DFT results

| Compound | Symmetry | Case | Method | Remark | Result | experimental value |
|---|---|---|---|---|---|---|
| Si-III | - | under +1.8% shear between [001] and [110] | r2SCAN | - | energy relative to the unstrained structure 1.331 meV atom⁻¹; shearing stress 1.323 GPa | - |
| CsInBr2 | R-3m, #166 | - | PBEsol | - | volume 40.1 Å³/atom | - |
| NaSbSe2 | R-3m, #166 | - | HSE06 | - | theoretical electronic band gap 1.18 eV | NaSbSe2 (Fm-3m): band gap = 1.3 eV (298 K, approximate) |
| Ni3Sn | Pm-3m, #221 | in the Ni3Ga lattice | LDA | - | density of states within about 0.2 eV of the Fermi energy 0.588 states/eV per atom; average v_F 1.650 10⁵ m/s; largest local spin magnetic moment μ_spin 0.000 Bohr magnetons | - |
| GaIn3As4 | P-3m1 | +3% shear strain between [1-100] and [0001] | CHGNet 0.3.0 (machine-learned potential) | - | energy relative to the unstrained structure 0.364 meV atom⁻¹; shearing stress 0.142 GPa | - |
| HfSnS2Te2 | P3m1, #156 | +2% strain applied along the [11-20] axis | MS-B86bl | - | density of states within about 0.2 eV of the Fermi energy 0.195 states/eV per atom | - |
| La3SeS2 | P-3m1 | - | optB88-vdW | - | heat of formation -2.28 eV per atom | - |
| CaAuIn2 | Cmcm, #63 | - | MACE-MPA-0 (machine-learned potential) | - | heat of formation -0.53 eV per atom | - |
| wurtzite BeTe | P63mc, #186 | - | HSE06+BSE | - | index of refraction n at a wavelength of 589 nm accounting for electron-hole attraction 2.958 | BeTe (F-43m): refractive index = 2.65 (at 589 nm) |
| ScZr3 | Pmm2 | - | PBEsol | - | incompressibility 88 GPa | - |
| Y2Ni2Ga | Immm, #71 | +1.5% equibiaxial strain in (001), other strain components zero | r2SCAN | - | mean distance to the closest neighbouring atom 2.656 Å; minimum first-shell distance around Ni 2.500 Å; longest Ni bond length in the first coordination shell 2.974 Å | - |
| K2PdO2 | Immm, #71 | - | PBEsol | without LO-TO splitting | highest-frequency Γ mode without LO–TO splitting 516 1/cm | - |
| MoGaAs | P4/nmm, #129 | in the TaGaAs lattice | r2SCAN | - | mean distance to the closest neighbouring atom 2.631 Å; average of the 9 shortest interatomic distances from the Mo site 2.743 Å | - |
| Ta5Zr | Cmmm, #65 | in the Ta5Nb lattice | HSE06 | - | theoretical electronic band gap 0.00 eV | - |
| Sr3VBiO8 | R3m, #160 | - | HISS | without LO-TO splitting | highest-frequency Γ mode without LO–TO splitting 905 1/cm | - |
| HfNbC2 | R-3m, #166 | +2% isotropic strain within the (11-20) plane | PET-OMat-S (machine-learned potential) | - | volume 12.3 Å³/atom | - |
| AlB2As3 | I-4m2 | - | HSE06 | - | theoretical smallest valence-to-conduction band gap at the same k-point 1.401 eV | - |
| Ti2SiN | R-3m, #166 | - | LDA | - | density of states within about 0.2 eV of the Fermi energy 0.625 states/eV per atom; average v_F 4.247 10⁵ m/s | - |
| LiYSeTe | P3m1, #156 | - | PBEsol | - | minimum optical phonon frequency ω_min at the Γ point (imaginary modes negative) 88.17 1/cm; average high-frequency dielectric constant 6.699; isotropic average of the lattice thermal conductivity tensor at 300 K 6.544 W/(m K); lattice thermal conductivity perpendicular to the c axis at 300 K 8.233 W/(m K); phonon thermal conductivity along the c-axis at 300 K 3.165 W/(m K); directionally averaged lattice thermal conductivity at 300 K without isotope scattering 6.654 W/(m K) | - |
| HfTe | I41md, #109 | under +4.5% shear between [110] and [001] | MACE-MPA-0 (machine-learned potential) | without LO-TO splitting | highest-frequency Γ mode without LO–TO splitting 167 1/cm | - |
| NbAg4 | I4/m, #87 | - | optB88-vdW | - | density of states within about 0.4 eV of the Fermi energy 0.832 states/eV per atom | - |
| ScKS2 | R-3m, #166 | - | HSE06 | - | volume 23.1 Å³/atom | volume = 22.76 Å³/atom (292 K, diffraction) |
| Ag2Al2S3O | Pc | - | PBEsol | - | directional harmonic mean hole mass ⟨1/m_h*⟩⁻¹ 1.223 mₑ; shear modulus (VRH average) 19.40 GPa; isotropic Young's modulus in the Voigt–Reuss–Hill (VRH) scheme 52.45 GPa; maximum phonon frequency at Γ (simulation cell) 817.1 1/cm; AgAlO2–AgAlS2 mixing energy (Pna21 endmembers as reference) 16.17 meV atom⁻¹; Hill-averaged Poisson ratio 0.352 | - |
| ZnBeSe2 | I-42d | - | HSE06 | - | theoretical electronic band gap 3.61 eV | - |
| anti-CdI2-type Ti2O | - | - | r2SCAN | without LO-TO splitting | highest-frequency Γ mode without LO–TO splitting 498 1/cm | - |
| In5PAs3Sb | Imm2 | - | SCAN+rVV10 | - | theoretical electronic band gap 0.00 eV | - |
| HfCuCd | P4/nmm, #129 | - | optPBE-vdW | - | volume 19.2 Å³/atom | - |
| CuInSe2 | I-42m | - | PET-MAD-S 1.6 (machine-learned potential) | - | volume 26.4 Å³/atom | CuInSe2 (I-42d): volume = 24.30 Å³/atom (293 K, diffraction) |
| Ir2NiGa | P4/mmm | - | HSE06 | - | density of states within about 0.2 eV of the Fermi energy 0.513 states/eV per atom; average v_F 4.248 10⁵ m/s; shear modulus (VRH average) 107.9 GPa; isotropic Young's modulus in the Voigt–Reuss–Hill (VRH) scheme 286.7 GPa; elastic constant C11 475.2 GPa; elastic constant C12 120.4 GPa | - |
| LaNiAl3 | I-4m2 | - | AM05 | doubtful: it includes the strain energy of another functional's geometry | heat of formation -0.39 eV per atom | - |
| Cu2ZnSnSe4 | I-42m | - | PBEsol | - | heat of formation -0.36 eV per atom | Cu2ZnSnSe4 (I-4): formation enthalpy = -391.91 kJ/mol (298 K, calorimetry from elements) |
| Mg3Pb4S7 | R-3m, #166 | +2.25% strain along [0001], no Poisson relaxation | r2SCAN | - | energy relative to the unstrained structure 4.162 meV atom⁻¹; stress along the uniaxial loading direction (positive for tension) 2.577 GPa | - |